First-principles data

With r²SCAN+rVV10, we obtain for Fr6AlSb3 [P21/m] a calculated density of 6.27 g/cm3 and a decomposition energy ΔEd (compound minus competing phases) of -55 meV atom⁻¹.

With r²SCAN+U+rVV10, we obtain for Fe9Na7O18 [#2] a maximum local magnetic moment of 4.00 μB and an energetic preference for ferromagnetism over the lowest-lying alternative ordering of -20 meV per magnetic atom.

Calculations on TaSn8Cr7YAs7O48 [#35] with r²SCAN+U yield a cell volume per atom of 10.7 Å3/atom.

With r2SCAN, we obtain for a (113)-oriented Pd13MgCa2Si2 surface [#123] an electron work function of 4.20 eV.

Calculations on NaBiS2 [P41212] with HSE06 with spin-orbit coupling yield a calculated Eg of 0.85 eV. In experiments on NaBiS2 (alloy, Fm-3m), the band gap is 1.4 eV (nanostructure, optical absorption).

With r²SCAN+rVV10, we obtain for CuO2 [#58] a cell volume per atom of 9.1 Å3/atom. As measured, CuO2 (Fmmm) has a volume of 18.93 Å³/atom (diffraction).

With r²SCAN+rVV10, we obtain for NbCl3 [Amm2] a formation enthalpy of -1.53 eV per atom. In experiments on NbCl3 (phase not stated), the formation enthalpy is -139 kcal/mol (298 K).

Calculations on KY2C4N7 [#11] with HSE06 yield a calculated minimum direct energy gap of 3.54 eV.

With r2SCAN, we obtain for Ti4NbSe8 [P-3m1] a cell volume per atom of 21.6 Å3/atom.

Calculations on the (10-14) surface of CaFe2Sb2(PO4)6 [R-3] with r²SCAN+U yield a surface energy σ of 1.05 J/m2.

Calculations on a (211)-oriented CuYI4 surface [#125] with r²SCAN+D4 yield a surface energy σ of 0.16 J/m2.

With r²SCAN+U, without spin-orbit coupling, averaged at 300 K, over all directions, we obtain for V4HfO6 [#62] an average hole effective mass of 8.13 mₑ.

With HSE06, we obtain for Mg2Cu8GdLiSi4Te4Se12 [#6] a calculated Eg of 1.65 eV.

Calculations on TaAsO4 [#33] with r2SCAN yield a calculated Eg of 3.44 eV.

Calculations on Ti8Na3B18 [#166] with r²SCAN+rVV10 yield an elongation of the equilibrium crystal habit of 1, an equilibrium morphology flatness of 8.49, a Wulff area fraction of the main facet family of 80 % and a ⟨γ⟩_Wulff of 0.92 J/m2.

Calculations on Ca2CsCl5 [#2] with r²SCAN+rVV10 yield a calculated density of 2.30 g/cm3, a decomposition energy ΔEd (compound minus competing phases) of 56 meV atom⁻¹ and a cohesive energy per atom of 4.15 eV per atom.

Calculations on Pa3YN4 [#129] with r2SCAN yield an incompressibility of 215 GPa.

With vdW-DF-cx, we obtain for SbSeO3F3 [#143] a formation enthalpy of -1.56 eV per atom.

Calculations on U2CaSrO8 [#11] with HSE06 yield a calculated minimum direct energy gap of 3.65 eV.

With r2SCAN, we obtain for WTa5Sb2 [#123] an incompressibility of 195 GPa.

Calculations on SnTlK3O2F4 [#41] with r²SCAN+rVV10 yield an incompressibility of 49 GPa.

With r2SCAN, we obtain for ZrMgAs2 [#166] a total magnetic moment per atom of 0.00 μB/atom.

With r²SCAN+U, we obtain for Mo2TaO6 [#102] a cell volume per atom of 11.8 Å3/atom.

Calculations on GeSiSe3 [C2/m] with r²SCAN+D4 yield an incompressibility of 24 GPa.